Calculated properties

HSE06 predicts that C substituting for N (site 3 of 8) in Y2Sc5InN8 in R3m (1 in 24) (remark: doubtful: a hybrid seldom loses a moment, so this one has probably kept a false state from its start) has a calculated largest gap near EF of 0.583 eV, a calculated energy gap between occupied and unoccupied states of 0.000 eV, a total spin magnetic moment of the cell of 0.000 μB and a maximum atom-resolved spin moment of 0.000 μB.
HSE06 gives SrPt4As6 in C2/c a calculated largest gap near EF of 0.434 eV and a calculated energy gap between occupied and unoccupied states of 0.434 eV.
HSE06 gives Ti substituting for Fe in MgFe2O4 in P2/m (1 in 8) (remark: doubtful) a calculated largest gap near EF of 1.580 eV.
HSE06 predicts that neutral lanthanum on the actinium site (La_Ac) in monoclinic Cs2AcLaS4 in P2/m (supercell of 32 atoms) has a calculated largest gap near EF of 3.461 eV and a calculated energy gap between occupied and unoccupied states of 3.461 eV.
HSE06 predicts that orthorhombic Li2SO4 in Cmcm has a calculated largest gap near EF of 8.297 eV and a calculated energy gap between occupied and unoccupied states of 8.297 eV.
HSE06 predicts that triclinic W4Sn2TeS7Se4 in P1 (close dopant pair) (remark: doubtful: the cells may differ in a second way, such as a distortion that only some of them made, so their differences needn't come from the stated change) has a calculated largest gap near EF of 0.773 eV and a calculated energy gap between occupied and unoccupied states of 0.773 eV.
TASK gives M-YTaO4 a calculated largest gap near EF of 5.287 eV and a calculated energy gap between occupied and unoccupied states of 5.287 eV. As measured, it has a band gap of 5.0 eV (transmittance).
r2SCAN predicts that O substituting for N (site 2 of 4) in SnSi2N4 in Cc (1 in 16) has a calculated largest gap near EF of 1.089 eV and a calculated energy gap between occupied and unoccupied states of 0.306 eV.
r²SCAN0 predicts that rhombohedral Sb2Te3 has a calculated largest gap near EF of 1.218 eV and a calculated energy gap between occupied and unoccupied states of 1.218 eV. In the lab, it shows a band gap of 0.3 eV (300 K).
HSE06 predicts that a neutral native silver interstitial (Ag_i) in tetragonal NaAgC2 in P4/mmm (supercell of 32 atoms) has a calculated largest gap near EF of 1.066 eV and a calculated energy gap between occupied and unoccupied states of 0.000 eV.
DD-r²SCANH predicts that a neutral native sulfur interstitial (S_i) in orthorhombic BSF in Amm2 (supercell of 24 atoms) has a calculated largest gap near EF of 4.421 eV and a calculated energy gap between occupied and unoccupied states of 4.421 eV.
r²SCAN+D3(BJ) predicts that trigonal RbPtO6I in P312 has a calculated largest gap near EF of 2.600 eV and a calculated energy gap between occupied and unoccupied states of 2.600 eV.